First-principles data

At the DFT-LDA level, rhombohedral InAlO<sub>3</sub> (indium aluminum oxide) (R3m, #160) shows a theoretical E<sub>g</sub>^dir of 2.662 eV.

According to DFT (PBEsol), In3GaAs4 (R3m) has a formation energy from the elements of -0.21 eV/atom.

According to DFT-LDA, tetragonal HfTiSiGeO<sub>8</sub> (I-4m2, #119) (keeping the HfZrSiGeO<sub>8</sub> lattice) has an average nearest-neighbour interatomic distance of 1.765 angstrom and a mean bond length between the Ti site and its 8 nearest neighbours of 2.150 angstrom.

At the MACE-MPA-0 (machine-learned potential) level, rhombohedral HfZr<sub>3</sub>O<sub>8</sub> (hafnium zirconium oxide) (R-3m, #166) shows a formation energy from the elements of -3.50 eV/atom.

According to PET-MAD-S 1.6 (machine-learned potential), trigonal InGaAlSb<sub>3</sub> (indium gallium aluminum antimonide) (P3m1, #156) has a cell volume per atom of 31.1 A^3/atom.

At the DFT (PBEsol) level, trigonal MgCdZnO<sub>3</sub> (magnesium cadmium zinc oxide) (P-3m1, #164) shows a theoretical band gap E<sub>g</sub> of 0.97 eV.

At the DFT (PBEsol) level, tetragonal LaB<sub>4</sub> (lanthanum tetraboride) (P4/mbm, #127) shows a cell volume per atom of 11.0 A^3/atom. When it is measured, the volume is 11.21 Å³/atom (diffraction).

According to revPBE, orthorhombic WTiO<sub>4</sub> (tungsten titanium oxide) (Cmmm, #65) (biaxially strained by -1% in the (010) plane) has a cell volume per atom of 11.0 A^3/atom.

At the PBEsol+D3(BJ) level, trigonal Sb<sub>4</sub>AlGaN<sub>3</sub>P<sub>3</sub> (P3m1, #156) (remark: doubtful: it includes the strain energy of another functional's geometry) shows a formation energy from the elements of 0.22 eV/atom.

According to DFT (PBE), Na3As-type sodium antimonide has a theoretical band gap E<sub>g</sub> of 0.44 eV. Experiment gives it a band gap of 1.1 eV (α).

According to r2SCAN meta-GGA, monoclinic CSi<sub>2</sub>O<sub>6</sub> (C2, #5) has a mean bond length between the C site and its 4 nearest neighbours of 1.387 angstrom.

According to LDA (VWN), a freestanding sheet of TiVO<sub>4</sub> (titanium vanadium oxide) has a net spin moment of 0.17 μB per atom.

At the DFT (PBEsol) level, monoclinic AsB<sub>3</sub>O<sub>6</sub> (C2, #5) shows a K<sub>0</sub> of 54 GPa.

According to PET-OMat-S+D3(BJ) (machine-learned potential), WMo3S8 (Imm2) (+1.8% shear strain between [100] and [001]) has an elastic strain energy of 1.431 meV per atom and a shear stress τ of 1.458 GPa.

At the DFT (PBE) level, tetragonal Co-Ga-Al compound Co<sub>2</sub>GaAl (P4/mmm, #123) (+1.6% (100) biaxial strain, out-of-plane dimension fixed) shows an electronic density of states near the Fermi level (within about 0.2 eV) of 0.565 states/eV per atom, a ⟨v<sub>F</sub>⟩ of 2.480 10⁵ m/s, an elastic strain energy of 6.792 meV per atom and a ⟨σ<sub>∥</sub>⟩ (tension positive) of 5.826 GPa.

According to DFT (PBEsol), Al2ScN3 (P3m1) has a cell volume per atom of 11.6 A^3/atom.